Al$_4$CuNi$_2$ [R$\bar{3}$m]; DFT-PBEsol; volume: 14.7 Å³ per atom
Ga$_2$Ni$_4$YLa [P$\bar{6}$m2], biaxial ε$_∥$ = +2.4%, (0001) plane; DFT (r2SCAN); density of states within about 0.2 eV of the Fermi level: 0.589 states/eV per atom; energy relative to the unstrained cell: 11.76 meV/atom; mean in-plane stress, positive in tension: 4.625 GPa
zinc selenate [I4$_1$/a]; rev-vdW-DF2; volume: 12.2 Å³ per atom
barium disilicide [P4$_3$32], biaxial ε$_∥$ = -1.5%, (001) plane; SevenNet-0 (machine-learned potential) (remark: without LO-TO splitting); highest zone-center phonon: 265 cm⁻¹; vs experiment: BaSi2 (orthorhombic, Pnma): highest zone-centre phonon = 486 cm⁻¹ (film, Raman microscopy)
C$_5$N$_4$ [R3c]; DD-RSH-CAM; theoretical band gap: 10.30 eV
W3VS8 [P-6m2]; HSE06+D3(BJ); magnetic moment: 0.08 μB per atom
Al$_3$Fe$_5$ [Cmmm]; DFT (r2SCAN) (remark: doubtful: it relaxed to a cell whose proportions differ from the given one's by over 8%); density of states within about 0.2 eV of the Fermi level: 0.682 states/eV per atom; spin polarisation near the Fermi level: -43.94 %; largest spin moment on one atom: 2.761 μB
GaY$_3$O$_6$ [Cmc2$_1$]; HLE17; theoretical smallest direct gap: 5.062 eV; vs experiment: band gap = 5.49 eV (powder, UV-visible absorption)
MnV$_2$Ti [Fm$\bar{3}$m], in the TiV$_2$Mo lattice; DFT-PBEsol; bulk modulus: 104 GPa
C$_3$NH$_5$I, two-dimensional structure, in the C$_3$NH$_5$Br lattice; HSEsol; electron affinity: 2.42 eV
TlNa$_2$Br$_3$ [Immm]; HSE06+BSE; refractive index at 589 nm with excitons: 2.283
Cs$_4$AsI [Imma]; PET-MAD-S 1.6 (machine-learned potential); formation energy: -0.90 eV per atom
Zn$_2$Al$_2$Au$_2$Sc$_3$ [Cm]; DFT (r2SCAN); bulk modulus: 98 GPa
RbCuAlF6 [P312]; DFT-PBEsol; volume: 15.5 Å³ per atom
Sn$_4$Pd$_7$NiHf$_4$ [P$\bar{4}$3m]; r²SCAN+rVV10; formation energy: -0.70 eV per atom
Cu$_2$AgO$_4$ [Imma], biaxial ε$_∥$ = -1.5%, (010) plane; rSCAN; density of states within about 0.4 eV of the Fermi level: 0.435 states/eV per atom
GaAlAg$_2$O$_4$ [P2/m]; hybrid DFT (HSE06); formation energy: -1.65 eV per atom
W4GaTe4Se4 [F-43m]; SevenNet-0 (machine-learned potential); volume: 23.9 Å³ per atom
AuPt$_3$Ce$_4$ [Pmm2]; DFT (LDA); density of states within about 0.2 eV of the Fermi level: 3.472 states/eV per atom; spin polarisation near the Fermi level: 50.30 %; largest spin moment on one atom: 0.447 μB
InFe$_3$ [Pm$\bar{3}$n]; DFT (LDA); magnetic moment: 1.76 μB per atom
LaInCl6 [C2/c], on the lattice of YInCl6; HSE06+D3(BJ); theoretical smallest direct gap: 4.983 eV
L12 Pd$_3$Ti, biaxial ε$_∥$ = -2%, (111) plane; hybrid DFT (HSE06); theoretical band gap: 0.00 eV
Ru$_5$W$_2$ [R$\bar{3}$m], biaxial ε$_∥$ = -1.2%, (0001) plane; hybrid DFT (HSE06); theoretical band gap: 0.00 eV
Nb$_2$VCr$_2$N$_5$ [P$\bar{1}$], chemically ordered, C2/m; hybrid DFT (HSE06); magnetic moment: 0.61 μB per atom